Compound & Space group & System & experimental value & Method & Remark & Result \\
\hline
orthorhombic Tl$_{2}$SeO$_{4}$ & Pnma & - & a = 7.939, b = 6.084, c = 10.965 Å (diffraction, on the paper's own axes) & r2SCAN+rVV10 & - & lattice parameter a 7.884 angstrom; b lattice parameter 5.899 angstrom; lattice parameter c 10.892 angstrom \\
beta-Ge$_{3}$N$_{4}$ & P6$_{3}$/m & - & a = 8.038, c = 3.074 Å (β) & DFT (r2SCAN) & - & lattice parameter a 8.057 angstrom; lattice parameter c 3.086 angstrom \\
monoclinic V$_{2}$CaO$_{6}$ & C2/m & - & - & rev-vdW-DF2 & - & cell volume per atom 14.0 Å³/atom \\
orthorhombic PdS$_{2}$ & Pbca & r2SCAN-optimized structure & - & DD-RSH-CAM with spin-orbit coupling & - & computed direct gap E$_{g}$^dir 2.09 eV \\
orthorhombic AlSmO$_{3}$ & - & - & volume 10.46 Å³/atom (diffraction) & vdW-DF-cx & - & cell volume per atom 10.5 Å³/atom \\
calcite CaCO$_{3}$ & R$\bar{3}$c & - & volume 12.25 Å³/atom (297 K, diffraction) & DFT (r2SCAN) & - & cell volume per atom 12.3 Å³/atom \\
Na2Te & Fm-3m & on the r2SCAN+rVV10 structure & - & G₀W₀@HSE06 & - & computed direct gap E$_{g}$^dir 4.11 eV \\
pyrophanite (MnTiO3) & R-3 & - & volume 10.89 Å³/atom (diffraction) & HSE06+D3 & D3 may have made this false & cell volume per atom 10.6 Å³/atom \\
orthorhombic TiOBr & Pmmn & using the Hubbard-U-corrected r2SCAN-rVV10 structure & optical gap 2.0 eV (roughly, between 4 and 300 K, by optical transmittance, on a single crystal) & r2SCAN+U+rVV10 with independent particles and HSE06's gap, where absorption reaches 1 per μm & by direct transitions alone, 0.79 eV above the indirect gap & computed optical band gap energy 2.99 eV \\
trigonal ZrSeS & P3m1 & geometry optimized at the r²SCAN+rVV10 level & - & DD-RSH-CAM with spin-orbit coupling & - & computed direct gap E$_{g}$^dir 2.02 eV \\
cubic CoSb$_{3}$ & Im$\bar{3}$ & - & highest zone-centre phonon 275 cm⁻¹ (skutterudite, highest infrared-active F_u mode, far-infrared spectroscopy) & RPBE & without LO-TO splitting & ω$_{max}$(Γ) 249 1/cm \\
L21 SnCuRh$_{2}$ & - & - & volume 14.51 Å³/atom (diffraction) & DFT (r2SCAN) & - & cell volume per atom 14.6 Å³/atom \\
wurtzite InN & P6$_{3}$mc & - & InN (P63mc): C33 265 GPa (film, grazing-incidence inelastic x-ray scattering), C44 55 GPa (film, grazing-incidence inelastic x-ray scattering), C66 58 GPa (film, grazing-incidence inelastic x-ray scattering) & SCAN & - & stiffness matrix element C33 230 GPa; stiffness matrix element C44 51.0 GPa; stiffness matrix element C66 57.5 GPa \\
spinel Co$_{3}$S$_{4}$ & - & - & formation enthalpy -359.2 kJ/mol (298 K) & revTPSS & - & ΔH$_{f}$ -0.39 eV/atom \\
BaGd2CuO5 & Pnma & - & - & r2SCAN+U & - & ΔH$_{f}$ -2.99 eV/atom \\
calcite-type FeCO$_{3}$ & - & - & bulk modulus 123.7 GPa (siderite) & PET-OMat, Reuss's bound at 300 K, on a structure that the potential relaxed and DFT didn't & - & bulk modulus B$_{0}$ 100 GPa \\
triclinic Ta$_{2}$Tl$_{4}$S$_{11}$ & P$\bar{1}$ & - & volume 25.74 Å³/atom (diffraction) & DFT (r2SCAN) & - & cell volume per atom 26.8 Å³/atom \\
NaCl-type AgF & - & - & zone-centre TO phonon 5.1 THz, or 170 cm⁻¹ (NaCl structure) & optB88-vdW & - & zone-center TO phonon frequency 182 1/cm \\
orthorhombic Ho$_{2}$Ba$_{3}$P$_{4}$S$_{16}$ & Pbcn & - & volume 24.58 Å³/atom (293 K, diffraction) & vdW-DF2 & - & cell volume per atom 27.0 Å³/atom \\
rock-salt HfN & Fm$\bar{3}$m & - & shear modulus 141 GPa (isotropic average), Young's modulus 530 GPa (fcc), Poisson's ratio 0.28 (sound velocity), C11 679 GPa (rock salt), C12 119 GPa (rock salt) & r2SCAN0 & - & isotropic modulus of rigidity 175 GPa; isotropic modulus of elasticity E 440 GPa; ν (polycrystalline) 0.255; stiffness matrix element C11 640 GPa; stiffness matrix element C12 129 GPa; stiffness matrix element C13 129 GPa \\
trigonal Mn$_{2}$SrAs$_{2}$ & P$\bar{3}$m1 & - & - & vdW-DF-cx & - & cell volume per atom 21.5 Å³/atom \\
Sm-211 (BaSm$_2$CuO$_5$) & - & - & a = 12.405, b = 5.744, c = 7.283 Å (diffraction, on the paper's own axes) & revPBE+D3 & - & lattice parameter a 12.372 angstrom; b lattice parameter 5.763 angstrom; lattice parameter c 7.302 angstrom \\
hausmannite (Mn$_{3}$O$_{4}$) & - & - & - & vdW-DF2 & - & isotropic modulus of rigidity 44.4 GPa; isotropic modulus of elasticity E 118 GPa; ν (polycrystalline) 0.325; stiffness matrix element C11 235 GPa; stiffness matrix element C12 79.7 GPa; stiffness matrix element C13 79.6 GPa \\
cubic perovskite TiCaO$_{3}$ & - & - & TiCaO3 (Pnma): volume 11.18 Å³/atom (diffraction) & DFT (r2SCAN) & - & cell volume per atom 11.4 Å³/atom \\
chalcopyrite AlCuS$_{2}$ & - & - & band gap 3.58 eV (single crystal, A exciton series limit, low temperature, exciton reflectivity) & OFR2 & - & computed band-gap energy 1.93 eV \\
rhombohedral OsCa$_{3}$LiO$_{6}$ & R$\bar{3}$c & - & - & r2SCAN0 & - & computed band-gap energy 3.99 eV \\
cubic BiPdGd & F$\bar{4}$3m & - & - & vdW-DF2 & in its own antiferromagnetic order & magnetization M 0.00 μB per atom \\
sphene (TiCaSiO$_{5}$) & C2/c & - & bulk modulus 131.4 GPa (titanite structure, A2/a, isothermal, high-pressure phase, fit to data above 3.6 GPa, K' fixed at 4, high-pressure X-ray diffraction) & PBEsol, Reuss's bound at 300 K, on the crystal relaxed again in that & - & bulk modulus B$_{0}$ 120 GPa \\
orthorhombic Ta$_{3}$N$_{5}$ & Cmcm & r2SCAN-optimized structure & - & DD-RSH-CAM with spin-orbit coupling & - & computed band-gap energy 2.36 eV \\
monoclinic double perovskite NbYSr$_{2}$O$_{6}$ & - & - & volume 14.05 Å³/atom (293 K, diffraction) & BLYP & - & cell volume per atom 14.8 Å³/atom \\
cubic ZnKF$_{3}$ & - & - & - & MS2 & - & ΔH$_{f}$ -2.51 eV/atom \\
wadeite-type K$_{2}$Si$_{4}$O$_{9}$ & - & - & a = 6.612, c = 9.51 Å (high-pressure phase K2SiSi3O9) & DFT (r2SCAN) & - & lattice parameter a 6.614 angstrom; lattice parameter c 9.531 angstrom \\